| Crystal | Symmetry | System | Theory | Remark | Result | observed |
|---|---|---|---|---|---|---|
| rhombohedral F₆LiRu | R3̄, #148 | - | PBEsol | - | mean atomic volume 13.3 Å³/atom | - |
| rhombohedral F₆SiSr | R3̄, #148 | - | PBEsol | - | mean atomic volume 17.1 Å³/atom | - |
| LaYAl2In2 | P-3m1 | on the lattice of LaYZn2In2 | HSE06 | - | DOS near EF (about ±0.2 eV) 0.381 states/eV per atom | - |
| cubic C₄HfZr₃ | Pm3̄m, #221 | - | LDA | - | DOS near EF (about ±0.2 eV) 0.143 states/eV per atom | - |
| rhombohedral AuCuF₆ | R3̄, #148 | - | rev-vdW-DF2 | - | E_f -1.20 eV atom⁻¹ | - |
| hexagonal HSY | P6₃/mmc, #194 | constrained to the CeSH lattice | HSE06 | - | calculated electronic band gap 2.73 eV | - |
| zinc-blende BP | F4̄3m, #216 | uniaxial strain ∥ [110]: -2% | r2SCAN | - | mean atomic volume 11.5 Å³/atom | unstrained BP (F-43m): volume 11.68 Å³/atom (diffraction) |
| hexagonal InZr₃ | P6₃/mmc, #194 | constrained to the Ti₃In lattice | mBEEF | - | DOS near EF (about ±0.2 eV) 0.758 states/eV per atom | - |
| orthorhombic MgPbSe₃Sn | Imm2, #44 | - | r2SCAN | - | E_f -0.80 eV atom⁻¹ | - |
| tetragonal AuIn₄Pd | P4/mmm, #123 | - | r2SCAN | - | mean atomic volume 22.7 Å³/atom | - |
| SnPt3S8 | C2/m | on the lattice of SnPt3Se8 | r2SCAN+D3(BJ) | - | mean distance to the closest neighbouring atom 2.448 Å; average distance from the S site to its 3 nearest neighbors 2.482 Å | - |
| monoclinic As₂BiSc₆Se₃ | C2/m, #12 | - | r2SCAN | - | mass density 5.564 g/cc; mean distance to the closest neighbouring atom 2.711 Å; unit-cell edge length a 12.42 Å; lattice constant b 5.575 Å; c-axis lattice parameter 7.863 Å; conventional unit cell angle β 108.4 ° | - |
| cubic F₄K₃Tl | Pm3̄m, #221 | - | rev-vdW-DF2 | doubtful: it includes the strain energy of another functional's geometry | E_f -2.60 eV atom⁻¹ | - |
| AgGaGeSeS3 | P1 | - | r2SCAN+D3(BJ)-ATM | - | average electron effective mass 0.28 m_0 | - |
| cinnabar (HgS) | P3₂21, #154 | uniaxial strain ∥ [0001]: +0.75% | PBEsol on HSE06 bands + spin-orbit coupling | - | isotropically averaged electron mobility μe at 300 K 46.75 cm² V⁻¹ s⁻¹; electron mobility parallel to the applied stress at 300 K 63.19 cm² V⁻¹ s⁻¹; average electron mobility perpendicular to the stress at 300 K 38.52 cm² V⁻¹ s⁻¹ | unstrained HgS (trigonal, P3121): electron mobility 45 cm²/(V s) (300 K, Hall mobility) |
| 1T-PdS2 | P-3m1 | - | LDA | - | DOS near EF (about ±0.2 eV) 0.332 states/eV per atom; mean Fermi speed 3.985 10⁵ m/s | - |